First-principles data

Compound, Symmetry, Case, lab value, Functional, Remark, Result
tetragonal RbBaAg2Te4, "I4mm, #107", -, -, r2SCAN+rVV10, -, formation energy per atom -0.87 eV atom⁻¹
Ta6AlSb, Pm-3, (110) surface, -, r²SCAN, -, surface energy γ 2.22 J/m^2
MnSiF6, R-3, start: HSE06, -, G₀W₀@HSE06, -, bandgap from single-shot GW on top of HSE06 9.97 eV; spin-conserving E_g^dir (G0W0/HSE06) 9.99 eV; spin splitting of the conduction band edge (HSE06+G0W0) 0.00 eV; energy separation between spin-up and spin-down valence band maxima from one-shot GW on HSE06 0.00 eV
OsGa2, Fddd, (111) surface, -, r²SCAN, -, surface energy γ 1.74 J/m^2
rhombohedral yttrium oxyfluoride, "R-3m, #166", -, band gap = 7.2 eV (powder), an optimally tuned hybrid with spin-orbit coupling, -, theoretical band gap E_g 7.80 eV
orthorhombic PuBr2Cl2, "Cmmm, #65", -, -, r2SCAN+D4, the magnetic order is undecided, net magnetization 0.80 μB/atom
tetragonal ThAsTe, "P4/nmm, #129", -, -, r2SCAN+rVV10, -, formation energy per atom -1.37 eV atom⁻¹
orthorhombic GdCrB4(0 4 1), "Pbam, #55", -, -, r2SCAN+rVV10, -, WF 4.03 eV
orthorhombic Ta5Mo6Fe, "Immm, #71", -, -, r²SCAN, -, net magnetization 0.14 μB/atom
GdCo2Ni2B, Cmm2, -, -, r²SCAN, the magnetic order is undecided, net magnetization 0.83 μB/atom
trigonal NaGaP, "P-3m1, #164", -, -, r²SCAN, -, shear elastic modulus 16 GPa; Young's modulus 40 GPa
1T-zirconium ditelluride, "P-3m1, #164", -, -, rev-vdW-DF2, -, cell volume per atom 29.8 Å^3/atom
L12 TaIr3, Pm-3m, (111) surface, -, r²SCAN, -, surface energy γ 2.92 J/m^2
cubic yttrium trifluoride (YF3), "Pm-3m, #221", -, -, r2SCAN+rVV10, -, bulk elastic modulus 79 GPa
KSnCl3, Pm-3m, -, -, r2SCAN+rVV10, -, net magnetization 0.00 μB/atom
orthorhombic CdCr2SeS3, "Imm2, #44", -, -, r²SCAN, -, net magnetization 0.86 μB/atom
half-Heusler ZrIrAs, F-43m, -, -, HSE06, -, theoretical minimum direct band gap 1.06 eV
monoclinic Ta6W3Mo, "P21/m, #11", -, -, r²SCAN, -, shear elastic modulus 64 GPa; Young's modulus 176 GPa
hexagonal Th2TcAl3, "P63/mmc, #194", compare: mixture, -, RPBE against the same mixture relaxed again, -, energy above the competing-phase mixture (RPBE) -26 meV atom⁻¹
orthorhombic Y3Te2, "Pnma, #62", -, -, r²SCAN, -, cell volume per atom 28.7 Å^3/atom
monoclinic SbSe2, "C2/m, #12", -, -, r2SCAN+rVV10, -, bulk elastic modulus 29 GPa
Ba3VO6, Cmc21, -, -, r2SCAN+U, -, theoretical band gap E_g 0.59 eV
magnesium metagermanate ilmenite, -, -, -, AFQMC on cohesion (with the RPA's size correction), -, cohesive energy from auxiliary-field quantum Monte Carlo 5.17 eV atom⁻¹; relative correlation contribution to the cohesive energy 37.9 %
Y2Pd12Ge7, P-3, (21-31) surface, -, r²SCAN, -, surface energy γ 1.26 J/m^2